Formula & Space group & System & Theory & Remark & Result & experiment \\
\hline
CrPd$_2$Ag & P4/mmm & at p = 16 GPa & LDA & - & electronic DOS in a window of about ±0.2 eV centered on the Fermi energy 0.760 states/eV per atom; Fermi velocity averaged over the Fermi surface 3.033 10⁵ m/s; spin polarization P close to the Fermi level 82.73 %; max. atomic spin moment m$_s$ 3.109 Bohr magnetons & - \\
Cu$_2$Ni$_3$Sn$_2$ & Cm & - & r²SCAN-L & - & electronic DOS in a window of about ±0.2 eV centered on the Fermi energy 0.635 states/eV per atom & - \\
ordered Mg$_{0.25}$Zn$_{0.75}$Se & P-43m & - & PBEsol & - & atomic volume 23.3 A^3/atom & - \\
InAl$_3$As$_2$P$_2$ & P3m1 & - & revTPSS & doubtful: it includes the strain energy of another functional's geometry & E$_f$ -0.40 eV/atom & - \\
NbW6Al & P4/mmm & +0.8% biaxial strain in the (001) plane & r2SCAN & - & atomic volume 16.2 A^3/atom & - \\
Sb$_2$As$_2$Te$_3$ & Pm & - & rev-vdW-DF2 & - & electronic DOS in a window of about ±0.4 eV centered on the Fermi energy 0.187 states/eV per atom & - \\
nickel digermanide & Cmce & biaxially strained by +2% in the (010) plane & r2SCAN & - & atomic volume 15.2 A^3/atom & - \\
Ag3Cu2NiIn2 & R3m & at 10 GPa & r2SCAN & - & ΔV/V -7.019 % & - \\
La$_3$Ag$_2$NiGa$_2$Sn & Ima2 & - & HSE06 & - & calculated VBM–CBM gap 0.00 eV & - \\
beta-tellurium(IV) oxide & Pbca & biaxially strained by -1.5% in the (001) plane & rev-vdW-DF2 & doubtful & m$_h$* (harmonic average over directions) 0.870 mₑ & - \\
Ti$_2$MoPt & P4/mmm & - & HSE06 & - & atomic volume 15.5 A^3/atom & - \\
ordered Ge$_{6.5}$Si$_{0.5}$C & Cm & uniaxial strain ∥ [001]: -1% & HISS & - & atomic volume 19.0 A^3/atom & - \\
ε-indium(II) selenide & P-6m2 & uniaxial strain ∥ [11-20]: +1.2% & HSE12s & - & calculated VBM–CBM gap 1.17 eV & unstrained InSe (P-6m2): band gap = 1.31 eV (4 K, near-band-edge photoluminescence peak) \\
Sc$_2$TaNbN$_4$O$_2$ & Pm & - & PBEsol & - & bulk modulus B$_0$ 193 GPa & - \\
Cu$_2$CdSiSSe$_3$ & Cm & - & TASK & - & average electron effective mass 0.19 mₑ & - \\
C$_7$H$_8$N$_4$Te & P2$_1$ & at p = 3 GPa & PET-OMAD-S+D3(BJ) (machine-learned potential) & - & atomic volume 8.5 A^3/atom & - \\